Calculated properties

crystal  symmetry  system  theory  remark  theoretical E_g [eV]  experimental value
monoclinic ordered Mg0.25Zn0.75O  No. 6  at 2 gigapascals  DFT (PBE)  -  1.28  Mg0.25Zn0.75O (alloy, wurtzite, P63mc): band gap 3.8 eV (film, 300 K, optical absorption)
orthorhombic SnPbSeTe  No. 25  -  DFT (PBEsol)  -  0.00  -
rock-salt PbTe  Fm-3m  -  GW (G0W0@PBE)  -  1.13  band gap 0.32 eV (298 K)
Hf3ZrSe8  C2/m  -  r2SCAN+D3(BJ)  -  0.74  -
orthorhombic Nb-W compound NbW  No. 65  uniaxial strain ε = -1.5% along [010]  DFT (PBE)  -  0.00  -
CrSiTe3  -  atomically thin sheet, +3% in-plane biaxial strain  HSE06 hybrid DFT  -  1.29  -
scheelite-type CaMoO4  I41/a  -  DFT (PBEsol)  -  3.28  band gap 4.76 eV (single crystal, optical absorption edge)
orthorhombic AlB5N3P3  No. 38  -  PBEsol+D3  -  0.48  -
BiSb3SeTe5  R3m  +3% uniaxial strain along [1-100]  RPBE+D3  doubtful: the gap is so narrow that the bands may be crossed or inverted  0.07  -
orthorhombic Au-Cu-Sn compound AuCuSn2  No. 51  shear strain of +3% between the [100] and [001] directions  r2SCAN meta-GGA  -  0.00  -
orthorhombic Mg-Zr-Tl compound Mg3Zr3Tl2  No. 38  -  DFT (PBE)  -  0.00  -
TiO2  Fm-3m  on the lattice of HfO2  TPSS  -  1.26  unstrained TiO2 (phase not stated): band gap 3.0 eV (bulk)
Li2CaSiO4  P3121  -  DFT (PBEsol)  -  4.82  -
orthorhombic PtGe  -  uniaxial strain ε = +1% along [010]  DFT (PBE)  -  0.00  unstrained PtGe (Pnma): band gap 0 eV (a metal, no gap)
tetragonal RbMg2AsSe  No. 119  -  GW (G0W0@PBE)  -  1.47  -
β-Ga2O3  C2/m  +2% uniaxial strain along [010], other dimensions held  DFT (PBE)  -  1.80  unstrained Ga2O3 (beta, monoclinic, C2/m): band gap 4.6 eV (powder, 300 K, diffuse reflectance)
orthorhombic Nb-W-Mo compound Nb3W2Mo2  No. 42  +1.5% biaxial strain parallel to (001)  r2SCAN meta-GGA  -  0.00  -
monoclinic YLuTa2O8 (yttrium lutetium tantalum oxide)  No. 5  uniaxial strain ε = +3% along [010]  PBE0@PBE  -  6.72  -
W3MoS6Se2  P3m1  -  HSE06 hybrid DFT  -  1.13  -
trigonal ordered Cd0.5Mg0.5Te  No. 156  -  GW (G0W0@PBEsol)  -  2.18  -
elpasolite Cs2LiLaCl6  -  shear strain of +0.75% between the [001] and [110] directions  HSE06 hybrid DFT  -  6.34  -
monoclinic InGaO3 (indium gallium oxide)  No. 8  uniaxial strain ε = +0.75% along [010]  DFT (PBEsol)  -  1.40  unstrained InGaO3 (β-Ga2O3 type, C2/m): band gap 3.3 eV (approximate)
monoclinic Si2GeO6  No. 5  +1.5% biaxial strain parallel to (001)  DFT (PBEsol)  -  4.46  -
Ba2ZrTiO6  P4/mmm  -  SCAN  doubtful: the step to a band edge, which was taken from another method's bands, may not hold here  2.26  Ba2ZrTiO6 (alloy, Pm-3m): band gap 3.3 eV (diffuse reflectance)